DFT results

When Be₂PbGe₂ in P4/nmm (+1.5% axial strain in the [100] direction) is calculated with DFT-PBEsol, the average volume per atom is 17 A^3/atom.
We ran MACE-MPA-0 (machine-learned potential) on cubic MoBaO₃ (+1% isotropic strain within the (110) plane) and found that its average volume per atom is 14 A^3/atom.
When K6Si2O7 in P21/c (at 16 GPa) is calculated with DFT-r2SCAN, the average volume per atom is 14 A^3/atom. In the lab, K6Si2O7 (P21/c) at ambient pressure shows a volume of 17.05 Å³/atom (diffraction).
We ran PET-MAD-S 1.6 (machine-learned potential) on Ta2NbW2C5 in R-3m (-1.5% biaxial strain in the (0001) plane) and found that its average volume per atom is 11 A^3/atom.